Simulation summary

| Formula | Space group | Case | Functional | Remark | Result | expt. |
|---|---|---|---|---|---|---|
| CaB2HfO6 | R-3c | - | HSE06 | - | calculated lowest direct bandgap 6.958 eV | - |
| Y3Si2 | P4/mbm | - | PBEsol | - | lowest optical phonon frequency at Γ (imaginary shown as negative) 92.08 cm^-1; phonon-limited basal-plane resistivity at 300 K 80.80 μΩ cm; phonon-induced electrical resistivity in the c direction at 300 K 94.41 μΩ cm; electron-phonon coupling constant λ 0.516; electron mean free path at 300 K 2.563 nm | - |
| Al2B3As3Sb2 | Imm2 | at 16 GPa | MS1 | doubtful: the result may owe much to the strain of another method's geometry | near-Fermi-level density of states (DOS, window half-width ≈ 0.2 eV) 0.178 states/eV per atom | - |
| NbTi2Ru | P4/mmm | - | WC+SOC | - | calculated Eg 0.00 eV | - |
| Ba2Al2Se5 | P-3m1 | - | RPA@r²SCAN | - | heat of formation -1.50 eV per atom | - |
| AlB2PAs2 | Imm2 | +1.2% uniaxial strain along [010] | HSEsol | - | calculated Eg 1.29 eV | - |
| Be4SO3 | Amm2 | -2% biaxial strain in the (001) plane | r2SCAN | - | unit cell dimension a 2.837 Å; b lattice parameter 6.552 Å; lattice constant c 7.428 Å; crystallographic density Dx 2.793 g cm⁻³; average nearest-neighbour interatomic distance 1.674 Å; shortest Be–neighbor distance in the first coordination shell 1.586 Å | - |
| ordered Ge0.5Sn0.5S2 | I-4 | - | HSE06 | - | calculated Eg 3.40 eV | - |
| TaTiC | P31m | - | PBEsol+DMFT | - | largest persistent d-electron local moment in the paramagnet 0.112 Bohr magnetons; maximum instantaneous local moment of a d shell 1.562 Bohr magnetons; ratio of the quasiparticle effective mass to the band mass 1.092 | - |
| MgZrRuCu | P4mm | - | LDA | doubtful | near-Fermi-level density of states (DOS, window half-width ≈ 0.2 eV) 0.709 states/eV per atom; average band velocity magnitude at EF 3.078 10⁵ m/s | - |
| ordered Hf0.5Zr0.5Ge | R-3m | - | HSE06 | - | heat of formation -0.77 eV per atom | - |
| CuAlSeTe | I212121 | - | r2SCAN | - | heat of formation -0.56 eV per atom | - |
| PtRh3 | Pmm2 | on the lattice of PtAu3 | HSE06 | - | calculated Eg 0.00 eV | - |
| ordered Ge0.3Si0.7 | R3m | +0.75% biaxial strain in the (0001) plane | Tersoff (force field) | without LO-TO splitting | highest optical phonon frequency at Γ 516 cm^-1 | Ge0.3Si0.7 (alloy, Fd-3m): highest zone-centre phonon 499 cm⁻¹ (film, Raman) |
| ScBiS3 | R3c | +1.6% uniaxial strain along [1-100], other dimensions held | HSE06 | - | calculated Eg 2.48 eV | - |
| Sn7SSe5Te | R3m | - | PET-OMat-S (machine-learned potential) | - | elastic stiffness coefficient c11 66.29 GPa; elastic stiffness coefficient c12 23.44 GPa; elastic stiffness coefficient c13 25.68 GPa; elastic stiffness coefficient c33 29.83 GPa; elastic stiffness coefficient c44 -11.90 GPa | - |
| Ca2ZnAl | Cmcm | - | LDA | - | near-Fermi-level density of states (DOS, window half-width ≈ 0.2 eV) 0.668 states/eV per atom | - |
| MgS | Pmmn | - | PBEsol | - | volume 24.3 Å^3/atom | MgS (Fm-3m): volume 17.61 Å³/atom (diffraction) |
| ZrPt3Si2 | P6/mmm | - | r2SCAN | - | B0 207 GPa | - |
| LaHgS2 | Pmma | - | HSE06 | - | volume 25.3 Å^3/atom | - |
| ordered Ga0.4Al0.6P | I-4m2 | at 3 GPa | LDA | - | volume 19.3 Å^3/atom | - |
| SrIrGe2 | R-3m | - | OFR2 | - | calculated Eg 0.00 eV | - |
| MgCdGe2P4 | I-4 | - | PBEsol | doubtful | electron band mass 0.17 m0 | - |
| Bi4SOSe2Cl4 | Cm | +4.5% uniaxial strain along [001], other dimensions held | rVV10 | - | lowest optical phonon frequency at Γ (imaginary shown as negative) -29.90 cm^-1 | - |